Q: What does rVV10 give for rock salt manganese(II) oxide in Fm3̄m (remark: in its own antiferromagnetic order)?
A: The net spin moment is 0.00 μB per atom.

Measurements on NiI2 (R-3m) find a = 3.892 Å (CdCl2 type).
Task: estimate the GGA-PBE result for CdCl2-type nickel iodide.
Answer: lattice parameter along the a axis 3.965 Å and lattice constant c 21.544 Å

In experiments on B4C (R-3m), the bulk modulus is 241 GPa (polycrystal, 295 K, ultrasonic pulse-echo overlap).
Q: What does r²SCAN give for rhombohedral boron carbide in R3̄m?
A: The bulk modulus is 233 GPa.

When ThRh3 (Pm-3m) is measured, a = 4.148 Å (L1_2).
Q: What does GGA-PBE give for L12 ThRh₃?
A: The lattice parameter along the a axis is 4.129 Å.

Task: estimate the r2SCAN0 result for Ba2Cu3O4Cl2 in I4/mmm.
Answer: theoretical electronic band gap 3.66 eV

As measured, LiCl (Fm-3m) has an electronic permittivity of 2.8 (from n squared).
Q: What does GGA-PBEsol give for rock salt lithium chloride (r2SCAN-optimized structure) (remark: on the structure from r²SCAN)?
A: The clamped-ion dielectric permittivity ε(∞) is 3.03.

Experiment gives LaGaO3 (Pnma) a = 5.493 Å (powder XRD, on the paper's own axes).
Q: What does rVV10 give for orthorhombic lanthanum gallate?
A: The lattice parameter along the a axis is 5.606 Å, the unit-cell edge length b is 7.921 Å and the lattice constant c is 5.600 Å.

In the lab, Pd2In3 (P-3m1) shows a = 4.537, c = 5.508 Å.
Task: estimate the AM05 result for Pd₂In₃ in P3̄m1.
Answer: lattice parameter along the a axis 4.521 Å and lattice constant c 5.527 Å